Simulation summary

Crystal  Symmetry  Theory  Remark  Formation energy [eV atom⁻¹]  experiment
CrTaW$_{5}$  Fmm2  DFT-HSE06  -  0.17  -
S$_{2}$Se$_{4}$TiZr$_{2}$  P3m1  DFT (LDA)  doubtful: it includes the strain energy of another functional's geometry  -1.36  -
Ag$_{2}$Co$_{5}$Ir  Amm2  MACE-MPA-0 (machine-learned potential)  -  0.34  -
AgBiMn  P4/nmm  DFT-PBEsol  -  0.45  -
LuNiPt$_{2}$  P4/mmm  PET-OMat-S (machine-learned potential)  -  -0.89  -
GeHfSe$_{4}$  I4$_{1}$/a  vdW-DF-C09  doubtful: it includes the strain energy of another functional's geometry  -0.64  -
HfMoS$_{3}$Te  P3m1  DFT (LDA)  doubtful: it includes the strain energy of another functional's geometry  -0.91  -
Fr$_{4}$HgP$_{2}$  R-3m  DFT-HSE06  -  -0.32  -
Br$_{5}$ClRb$_{2}$Zr  I4mm  DFT-HSE06  -  -1.89  -
Ge$_{3}$Ti  Cmcm  AM05  doubtful: it includes the strain energy of another functional's geometry  -0.30  -
Ni3Sn2Sb  P4/mmm  DFT-r2SCAN  -  0.14  -
NaScAg2Cl6  R3  optPBE-vdW  doubtful  -1.60  -
Pt5InAl4  P4/mmm  DFT-HSE06  -  -1.02  -
AsCuGeSe  R3m  DFT-r2SCAN  -  -0.20  -
U2N2Te  P-3m1, No. 164  DFT-PBEsol  -  -1.26  -
Cr$_{5}$Ge$_{3}$  I4/mcm  DFT-r2SCAN  -  0.21  -
GeIr$_{3}$Mn$_{2}$  P6$_{3}$/mmc  PET-OMat-S (machine-learned potential)  not the ground state  -0.02  -
Hg$_{4}$Se$_{2}$Te$_{3}$Zn  R3m  BEEF-vdW  -  -0.12  -
dimagnesium titanate (Mg$_{2}$TiO$_{4}$)  I4/mmm  DFT-r2SCAN  -  -2.79  Mg2TiO4 (alloy, Fd-3m): formation enthalpy = -2163 kJ/mol (298 K, quoted from thermochemical tables)
ordered In$_{0.625}$Ga$_{0.375}$Se  P3m1  DFT (LDA)  doubtful: it includes the strain energy of another functional's geometry  -0.49  -
As$_{4}$BeCdGe$_{2}$  I-42m  DFT-PBEsol  -  -0.06  -
AlB2-type vanadium diboride  P6/mmm  DFT (LDA)  -  -0.81  formation enthalpy = -203.9 kJ/mol (hexagonal)
C$_{2}$HfW$_{2}$  R-3m  DFT-r2SCAN  -  -0.47  -
Ag$_{2}$GeMgS$_{2}$Se$_{2}$  Fmm2  DFT-r2SCAN  -  -0.59  -
GeLa$_{4}$P$_{2}$Se  P-1  DFT-r2SCAN  -  -1.76  -
AgC$_{8}$CuP$_{6}$  Cm  r2SCAN+D3(BJ)  -  0.89  -
IrMnRuTi  P-43m  DFT-HSE06  doubtful: it includes the strain energy of another functional's geometry  -0.72  -
CoFeAl  I4mm  DFT-r2SCAN  doubtful: it includes the strain energy of another functional's geometry  -0.25  -
Ag$_{2}$S$_{2}$SnTe$_{2}$Zn  P1  DFT (LDA)  doubtful: it includes the strain energy of another functional's geometry  -0.14  -
BaBi$_{4}$Ca$_{4}$S$_{2}$Sr$_{3}$  Amm2  DFT-r2SCAN  -  -1.51  -
La$_{2}$Mg$_{3}$O$_{6}$  R3m  DFT-PBEsol  -  -2.80  -
Mg2Hg2SSe3  P3m1  DFT-PBEsol  -  -0.71  -